Q: What does the study of a defect (r2SCAN, along one configuration coordinate) give for a C-for-N substitution in CdGaON (Pca21, No. 29)?
A: The full width at half height of the defect luminescence band at room temperature is 0.37 eV and the defect Huang-Rhys factor S is 7.8.

Q: What does DFT (r2SCAN) give for WFeP (tungsten iron phosphide) (Pnma, No. 62) (remark: the magnetic order is undecided)?
A: The net magnetization is 0.0 Bohr magnetons per atom.

Q: What does G₀W₀@r2SCAN give for Cd5OS4 (I-4)?
A: The computed G0W0 band gap is 1.87 eV.

Q: What does derived from HSE06, and from the study of doping limits (r2SCAN, against HSE06's band edges) give for zinc-blende GaN (F-43m)?
A: The Fermi energy range ΔEF between the two doping limits is 4.41 eV.

Task: estimate the hybrid DFT (HSE06) result for Ra2Ti3Ta4O18 (radium titanium tantalum oxide) (P21/c, No. 14).
Answer: computed minimum direct energy gap 4.61 eV

Q: What does DFT (r2SCAN) give for Ca4O(PO4)2 (P21)?
A: The rigidity modulus is 45 GPa and the elastic modulus (E) is 115 GPa.

Task: estimate the r2SCAN+rVV10 result for Cs2Ag12Te7 (cesium silver telluride) (P-3, No. 147).
Answer: ρ 7.43 g/cc, signed distance to the hull of all other phases (positive above) 21 meV atom⁻¹ and cohesive energy of the solid 3.01 eV/atom

Q: What does band alignment in G0W0 (on r2SCAN's bands) give for the (110) surface of ZnGa2SiAs4 (I-42m)?
A: The G₀W₀ ionisation potential (IP) is 5.86 eV and the E_vac − E_CBM (G_0W_0) is 3.97 eV.

Task: estimate the DFT-PBEsol result for YHfSn (P4/nmm).
Answer: ρ 8.57 g/cc, signed distance to the hull of all other phases (positive above) 15 meV atom⁻¹ and DOS(EF) 0.76 per eV per atom

Task: estimate the DFT (r2SCAN) result for the (110) surface of TiTaMo (I4mm).
Answer: electron work function 4.7 eV

Task: estimate the hybrid DFT (HSE06) result for Ba24W7MoO48 (Fm-3m).
Answer: net magnetization 0.0 Bohr magnetons per atom

Q: What does DFT (r2SCAN) give for Li5GaGe2O8 (Cc)?
A: The average volume per atom is 10 Å³ per atom.

Task: estimate the r2SCAN+rVV10 result for BaSn2S3 (barium tin sulfide) (P21/m, No. 11).
Answer: ρ 4.84 g/cc, signed distance to the hull of all other phases (positive above) -10 meV atom⁻¹ and cohesive energy of the solid 4.27 eV/atom
Experiment gives BaSn2S3 (β, orthorhombic) a density of 5.055 g/cm³ (powder, calculated from X-ray cell).

Q: What does r2SCAN+U+rVV10 give for the (211) surface of CdNi2O4 (I41/amd) (remark: may be polar)?
A: The surface energy is 1.4 J m⁻².

Q: What does r2SCAN+U give for Fe7Si4O16 (P1, No. 1)?
A: The E_f is -2.2 eV/atom.

Task: estimate the HSE06, as a correction to r2SCAN+rVV10 result for the (100) surface of Ga2Si2O7 (P21/c, No. 14).
Answer: ionisation potential at the HSE06 level 9.94 eV and E_vac − EC (HSE06) 4.05 eV

Q: What does r2SCAN+rVV10 give for ordered Mg0.5Cd0.5Te (P3m1, No. 156)?
A: The bulk elastic modulus is 40 GPa.

Q: What does r2SCAN+rVV10 give for Ba3In2P4 (barium indium phosphide) (C2/c, No. 15)?
A: The average volume per atom is 30 Å³ per atom.

Q: What does DFT (r2SCAN) give for LiZnGe (lithium zinc germanide) (P-6m2, No. 187)?
A: The average volume per atom is 16 Å³ per atom.
As measured, it has a volume of 16.49 Å³/atom (diffraction).

Q: What does DFT (r2SCAN) give for Ag2MgSiSe4 (Pc, No. 7)?
A: The ρ is 4.82 g/cc, the signed distance to the hull of all other phases (positive above) is 14 meV atom⁻¹ and the cohesive energy of the solid is 3.41 eV/atom.

Task: estimate the r2SCAN+rVV10 result for C14 HfAl2 (P63/mmc).
Answer: ρ 7.58 g/cc, signed distance to the hull of all other phases (positive above) -52 meV atom⁻¹, cohesive energy of the solid 5.24 eV/atom and DOS(EF) 0.28 per eV per atom
In the lab, HfAl2 (P63/mmc) shows a density of 7.532 g/cm³ (X-ray).

Task: estimate the hybrid DFT (HSE06) result for a neutral missing O atom in Ag2MgGeO4 (Pc, No. 7).
Answer: change in net spin moment caused by a single vacancy 0.00 μ_B

Q: What does DFT (r2SCAN) give for the (01-18) surface of CdAlAsTe (R3m, No. 160)?
A: The surface energy is 0.4 J m⁻².

Task: estimate the PBE0 result for CeZr15O32 (P1).
Answer: E_f -3.6 eV/atom